When CuZnAl in P21/m is calculated with DFT (r2SCAN), the bulk resistivity times mean free path along the axis where the product is largest is 34.9 ×10⁻¹⁶ Ω m².

When MgZr5 in Cmmm is calculated with DFT (r2SCAN), the atomic volume is 22.9 A^3/atom.

When BaCa2Al9 in R-3m is calculated with DFT (r2SCAN), the bulk resistivity times mean free path along the axis where the product is largest is 18.7 ×10⁻¹⁶ Ω m².

We ran r2SCAN+U on CuSeO3·2H2O in P212121 and found that its computed electronic band gap is 2.50 eV.

We ran r2SCAN+U on nickel(III) phosphate (NiPO4) in P21/c and found that its average partial charge on nickel by Bader partitioning is 1.67 e, its average partial charge on phosphorus by Bader partitioning is 3.88 e and its average partial charge on oxygen by Bader partitioning is -1.39 e.

When Ca(AsF6)F in P-1 is calculated with DFT (r2SCAN), the second-order elastic constant C44 is 29.1 GPa, the second-order elastic constant C55 is 13.2 GPa, the second-order elastic constant C66 is 18.5 GPa, the second-order elastic constant C14 is -1.1 GPa, the second-order elastic constant C15 is 0.3 GPa and the second-order elastic constant C16 is -7.2 GPa.

When silver aluminum oxide (AgAlO2) in R3m is calculated with DFT (r2SCAN), the conduction-band density-of-states effective mass is 0.41 m0, the effective DOS Nc (T = 300 K) is 6.5e+18 per cm³, the mh* is 1.6 m0, the valence band DOS mass is 4.9 m0, the NV (300 K) is 2.8e+20 per cm³ and the VB1–VB2 splitting is 0.85 eV.

We ran r2SCAN+rVV10 shifted to the HSE06 gap on C9H11AlO2Se in P-1 and found that its refractive index at 589 nm in a direction 51° from the b axis is 1.67, its refractive index at 589 nm in a direction 39° from the b axis is 1.76 and its refractive index at 589 nm in a direction 38° from the a axis is 1.88.

We ran DFT (r2SCAN) on Li2AgVSe4 in I-4 and found that its computed direct gap Eg^dir is 1.18 eV.

When Li2Fe3SbO8 in P63mc is calculated with r2SCAN+U, the main component Vzz of the EFG tensor at Fe is -6.75 ×10²¹ V/m², the η of the EFG at Fe is 0.25, the main component Vzz of the EFG tensor at Sb is -1.57 ×10²¹ V/m², the η of the EFG at Sb is 0.38, the magnitude of the Sb quadrupole coupling constant is 20.6 MHz and the highest zero-field quadrupole resonance frequency of the Sb nuclei is 6.01 MHz.

We ran DFT (r2SCAN) on La2NiGa4Sn2 in I4/mmm and found that its volume-normalised absorption cross-section of a small spherical particle in water over 400–700 nm is 14 μm²/μm³ and its volume-normalised absorption cross-section of a small spherical particle in water over 700–1350 nm is 3.8 μm²/μm³.

When C20H18 in C2 is calculated with r2SCAN+rVV10, the VB1–VB2 splitting is 0.03 eV.

When Mg3Ag4Ga2 in C2/m is calculated with DFT (r2SCAN), the R at λ = 450 nm is 74 %, the R at λ = 550 nm is 69 %, the R at λ = 633 nm is 66 % and the R at λ = 650 nm is 66 %.

Experiment gives ZnIn2S4 (P63mc) a volume of 22.63 Å³/atom (diffraction). We ran r2SCAN+rVV10 on hexagonal indium zinc sulfide in P63mc and found that its atomic volume is 22.7 A^3/atom.

When Mg3Rh2 in P4/mbm is calculated with DFT (r2SCAN), the mean Mg Bader volume is 6.2 Å3 and the mean Rh Bader volume is 32.4 Å3.

When Y2NiGe4 in Amm2 is calculated with DFT (r2SCAN), the average partial charge on yttrium by Bader partitioning is 1.68 e, the average partial charge on nickel by Bader partitioning is -0.56 e and the average partial charge on germanium by Bader partitioning is -0.70 e.